DFT results

cubic MnFe2Al (Fm-3m), at the lattice parameters of MnFe2Ga by r2SCAN => net magnetic moment μ 1.91 μB/atom [lab value: unstrained MnFe2Al (Fm-3m): saturation moment per atom 0.33 μB (spontaneous magnetisation)]
tetragonal NbVF6 (I4/mmm), +1% [110] uniaxial strain, lateral dimensions fixed by LDA => net magnetic moment μ 0.00 μB/atom
Ba2IrPdO6 (Fm-3m) by HISS (remark: not the ground state) => net magnetic moment μ 0.50 μB/atom
tetragonal FeCd2Ag (P4/mmm), (001) biaxial strain, ε∥ = +3%, ε⊥ = 0 by HSE06 => net magnetic moment μ 0.80 μB/atom
IrRuNi2Si2 (P4mm) by vdW-DF-C09 => net magnetic moment μ 0.02 μB/atom
L12 FePd3 (Pm-3m), +1.5% biaxial strain in the (110) plane by PBEsol => net magnetic moment μ 1.08 μB/atom [lab value: unstrained FePd3 (Cu3Au type, Pm-3m): saturation moment per atom 1 μB (approximate value)]
CoCr2SnO6 (R3) by PBEsol => net magnetic moment μ 0.30 μB/atom
monoclinic Nb2Co3Pd (C2) by PBEsol => net magnetic moment μ 0.35 μB/atom
tetragonal CaRuO4 (I4_1/a) by r2SCAN0 => net magnetic moment μ 0.00 μB/atom
orthorhombic Pb2MnO3 (Immm) by PBEsol+U (remark: not the ground state) => net magnetic moment μ 0.65 μB/atom
rhombohedral Mn2FeMoO6 (R3) by HSE06 (remark: doubtful) => net magnetic moment μ 1.00 μB/atom
tetragonal FeNi5 (P4/mmm) by r2SCAN => net magnetic moment μ 1.09 μB/atom
Co2MnNiB2 (Fmm2), +0.75% shear strain between [001] and [100] by HSE06 => net magnetic moment μ 1.16 μB/atom
Sr2MnO2Cl2 (I4/mmm) by r2SCAN+rVV10 => net magnetic moment μ 0.71 μB/atom
MnGaGe (P4/nmm), -3.6% biaxial strain in the (100) plane, other dimensions held by r2SCAN+rVV10 => net magnetic moment μ 0.78 μB/atom [lab value: unstrained MnGaGe (P4/nmm): saturation moment per atom 0.5533 μB (4.2 K, saturation magnetization)]
tetragonal In2MnSnS4 (I-42m) by N12 => net magnetic moment μ 0.00 μB/atom